DFT results

* Pt$_{3}$Au$_{2}$ (P$\bar{3}$m1, No. 164), +3% biaxial strain in the (11-20) plane, other dimensions held: EAM (force field) softest optical mode frequency at q = 0 (negative if unstable) 32.61 cm-1
* Fe$_{2}$Ni$_{3}$Cu (P4/mmm, No. 123): SevenNet-l3i5 (machine-learned potential) softest optical mode frequency at q = 0 (negative if unstable) 86.73 cm-1
* Li$_{2}$BaCaSb$_{2}$ (P$\bar{3}$m1, No. 164): optB88-vdW softest optical mode frequency at q = 0 (negative if unstable) 73.25 cm-1
* Sc$_{2}$Zn$_{4}$AlGa$_{3}$ (C222, No. 21), on the lattice of Y2Zn4AlGa3: DFT-PBEsol softest optical mode frequency at q = 0 (negative if unstable) 21.28 cm-1
* orthorhombic tin monosulfide (Pnma, No. 62), at 2 GPa: DFT-r2SCAN softest optical mode frequency at q = 0 (negative if unstable) 43.59 cm-1, average κ$_{L}$ at room temperature 2.762 W/m-K, isotopically pure lattice thermal conductivity κ$_{pure}$ at room temperature, averaged over x, y and z 2.833 W/m-K; vs experimental value: SnS (Pnma) at ambient pressure: thermal conductivity = 2.42 W/(m K) (single crystal, 300 K, light flash and DSC)
* Sc2AgGa3 (Pmm2), at 8 GPa: DFT-PBEsol softest optical mode frequency at q = 0 (negative if unstable) 84.65 cm-1
* Cd$_{4}$ZnSe$_{5}$ (I$\bar{4}$m2, No. 119): PET-OMAD-S (machine-learned potential) softest optical mode frequency at q = 0 (negative if unstable) 33.87 cm-1, average κ$_{L}$ at room temperature 5.431 W/m-K, κ$_{L}$ perpendicular to c at room temperature 5.972 W/m-K, isotopically pure lattice thermal conductivity κ$_{pure}$ at room temperature, averaged over x, y and z 5.524 W/m-K
* CaSnN2O8 (C2/m): MACE-MPA-0 (machine-learned potential) softest optical mode frequency at q = 0 (negative if unstable) -71.28 cm-1
* Zn$_{2}$GaAl$_{3}$O$_{8}$ (R$\bar{3}$m, No. 166), +2.4% biaxial strain in the (0001) plane: DFT-PBEsol softest optical mode frequency at q = 0 (negative if unstable) 171.8 cm-1, average κ$_{L}$ at room temperature 18.33 W/m-K, κ$_{L}$ perpendicular to c at room temperature 17.68 W/m-K, c-axis κ$_{lat}$ at room temperature 19.63 W/m-K, isotopically pure lattice thermal conductivity κ$_{pure}$ at room temperature, averaged over x, y and z 18.67 W/m-K
* strontium pyrotantalate (C2/m, No. 12): DFT-PBEsol softest optical mode frequency at q = 0 (negative if unstable) 73.29 cm-1, ε$_{∞}$ (isotropic average) 3.311, average κ$_{L}$ at room temperature 3.584 W/m-K, isotopically pure lattice thermal conductivity κ$_{pure}$ at room temperature, averaged over x, y and z 3.587 W/m-K, direction-averaged n(0) 1.820
* Al$_{3}$PAs$_{2}$ (P3m1, No. 156): GFN1-xTB (tight binding) softest optical mode frequency at q = 0 (negative if unstable) 45.73 cm-1
* CaCdAgIn (F$\bar{4}$3m, No. 216): PET-OMAD-S (machine-learned potential) softest optical mode frequency at q = 0 (negative if unstable) 77.55 cm-1